Simulation summary

Q: What does MACE-MPA-0+D3(BJ) (machine-learned potential) give for monoclinic ordered CsRbTe0.5Se0.5 (space group P21/m)?
A: The enthalpy of formation is -1.06 eV atom⁻¹.

Q: What does r2SCAN give for tetragonal Cr4BC (space group P4/mbm)?
A: The length of lattice vector a is 5.033 angstrom, the unit cell dimension c is 8.544 angstrom, the density is 7.082 g/cc and the mean nearest-neighbor separation is 2.103 angstrom.

Q: What does WC give for Pd2MnGa (space group Fm-3m) (at 20 GPa) (remark: doubtful: the average over energy may be far from the value at the Fermi level itself, and can even change the other way)?
A: The density of states within about 0.2 eV of the Fermi energy is 0.443 states/eV per atom and the spin polarisation near the Fermi level is -19.99 %.

In the lab, Cr2AlC (P63/mmc) shows a band gap of 0 eV (a metal, no gap).
Q: What does HISS give for rhombohedral Cr2AlC (chromium aluminum carbide) (space group R3m)?
A: The calculated energy band gap is 0.00 eV.

Q: What does LDA give for Zr2SnS4Te2 (space group Cm) (remark: doubtful: it includes the strain energy of another functional's geometry)?
A: The enthalpy of formation is -0.98 eV atom⁻¹.

Task: estimate the CHGNet 0.3.0 (machine-learned potential) result for MgHf4TiNi6 (space group Imm2) (+1% biaxial strain in the (001) plane).
Answer: average volume per atom 15.5 A^3/atom

Task: estimate the MACE-MPA-0+D3(BJ) (machine-learned potential) result for orthorhombic Cd3BeSeTe3 (space group Amm2) (remark: without LO-TO splitting).
Answer: maximum zone-center phonon frequency (no LO-TO splitting) 460 cm-1

Q: What does N12-SX give for trigonal indium titanium fluoride (In2TiF6) (space group P-3m1) (+1.6% uniaxial strain along [1-100])?
A: The calculated energy band gap is 3.88 eV.

Q: What does r2SCAN+D3(BJ) give for rhombohedral Tl2O (thallium(I) oxide) (space group R-3m) (+1.5% uniaxial strain along [11-20], other dimensions held)?
A: The ΔE vs. the undeformed cell is 0.643 meV per atom and the applied uniaxial stress (σ > 0 for tension) is 0.828 GPa.

Task: estimate the PBEsol result for tetragonal Fe5CoPd2Ni2 intermetallic (space group P4/mmm).
Answer: net spin moment 1.71 Bohr magnetons per atom

Task: estimate the rVV10 result for tetragonal neptunium selenide (Np2Se5) (space group P42/nmc) (remark: doubtful: the k-mesh, or the interpolation on it, may be too coarse).
Answer: maximum local spin moment 3.191 μ_B

Task: estimate the r2SCAN result for monoclinic MnAu5 intermetallic (space group C2/m).
Answer: average volume per atom 17.2 A^3/atom

Task: estimate the revTPSS result for CrRuFe2 (space group P4/mmm) (remark: doubtful).
Answer: enthalpy of formation 0.09 eV atom⁻¹

Q: What does r2SCAN give for MnPt2Ni3 (space group Pmmm) (at 4 GPa)?
A: The density of states within about 0.2 eV of the Fermi energy is 0.769 states/eV per atom, the spin polarisation near the Fermi level is -49.62 % and the maximum local spin moment is 3.762 μ_B.

Q: What does revTPSS give for tetragonal potassium aluminum selenide (KAlSe2) (space group I4/mcm) (-2.4% biaxial strain in the (001) plane)?
A: The strong-absorption edge at α = 10 × 10⁴ cm⁻¹ is 3.903 eV, the reflectivity at 589 nm is 17.96 %, the n(589 nm) is 2.471, the extinction coefficient k at 589 nm is 0.000, the n(193 nm) is 2.089 and the extinction coefficient k at 193 nm is 2.136.

Q: What does PBEsol give for tetragonal LaRhAuGa2 intermetallic (space group P4/nmm)?
A: The average volume per atom is 19.4 A^3/atom.

Q: What does MACE-MPA-0 (machine-learned potential) give for monoclinic Co2PdNi3 intermetallic (space group P2/m)?
A: The Voigt–Reuss–Hill shear modulus is 96.99 GPa, the VRH Young's modulus is 250.6 GPa, the ν_VRH is 0.292, the aggregate compressional wave velocity VP is 5.936 km s⁻¹, the polycrystalline transverse sound velocity is 3.217 km s⁻¹ and the Debye characteristic temperature from elastic data is 469.1 K.

Task: estimate the PBEsol result for orthorhombic Ba4SrPbN2Bi2 (space group Cmmm).
Answer: lowest optical-branch frequency at the BZ center (negative for an imaginary mode) -149.5 cm-1

Task: estimate the PBEsol result for orthorhombic PtCo5Al6 intermetallic (space group Cmmm).
Answer: aggregate compressional wave velocity VP 6.194 km s⁻¹, polycrystalline transverse sound velocity 3.156 km s⁻¹ and Debye characteristic temperature from elastic data 462.4 K

Task: estimate the LDA result for cubic MgTiFe4 intermetallic (space group F-43m) (+0.5% uniaxial strain along [111]).
Answer: density of states within about 0.2 eV of the Fermi energy 0.779 states/eV per atom, spin polarisation near the Fermi level 3.53 %, maximum local spin moment 1.350 μ_B, magnetocrystalline anisotropy energy (positive for an easy axis) -0.001 meV per atom, MAE density (easy axis if positive) -0.009 MJ/m³ and orbital magnetic moment of the most magnetic element 0.037 μ_B

Q: What does PBEsol give for LaCuSb2O7Cl (space group P4/mmm)?
A: The calculated energy band gap is 0.00 eV.

Q: What does PET-OMAD-S (machine-learned potential) give for SrIr2Si2 (space group I4/mmm) (-3% uniaxial strain along [100])?
A: The ΔE vs. the undeformed cell is 10.95 meV per atom and the applied uniaxial stress (σ > 0 for tension) is -6.349 GPa.

Experiment gives unstrained NaMnO2 (C2/m) an ordered moment of 2.92 μB (for Mn).
Q: What does PBEsol give for monoclinic NaMnO2 (sodium manganese dioxide) (space group P2/c) (+0.75% uniaxial strain along [001])?
A: The maximum local spin moment is 3.435 μ_B, the ΔE vs. the undeformed cell is 0.138 meV per atom and the applied uniaxial stress (σ > 0 for tension) is 0.772 GPa.

Q: What does PBEsol give for orthorhombic tin lead oxide (SnPb2O4) (space group Pmc21)?
A: The average volume per atom is 18.0 A^3/atom.